Simulation summary

evGW0@r2SCAN run on NaInS2 (I-42d) finished: calculated band gap = 3.82 eV [observed: NaInS2 (R-3m): band gap 2.3 eV]
HSE06 hybrid DFT run on ordered CdSe0.5Te0.5 (P-4m2), uniaxial strain ε = -1.5% along [001] finished: calculated band gap = 1.35 eV
TPSS run on AgCu4Sn (F-43m) finished: calculated band gap = 0.00 eV
MS2 run on PbGe4Si (P3m1) finished: calculated band gap = 0.00 eV
r2SCANh run on tetragonal YNbO4 finished: calculated band gap = 5.33 eV [observed: YNbO4 (monoclinic fergusonite, C2/c): band gap 4.55 eV (powder, UV-vis diffuse reflectance)]
rSCAN run on ordered Si0.5Ge0.5 (P-4m2), uniaxial strain ε = +3% along [100] finished: calculated band gap = 0.35 eV [observed: Si0.5Ge0.5 (alloy, amorphous): optical gap 1.43 eV (film, hydrogenated a-Si,Ge:H, about 50 at.% Ge, magnetron sputtered, Tauc plot)]
HSE06 hybrid DFT run on Y2LuAlS6 (R3) finished: calculated band gap = 3.18 eV
HSE06 hybrid DFT run on In3Al2P4Sb (R3m), +4.5% biaxial strain in the (0001) plane finished: calculated band gap = 0.30 eV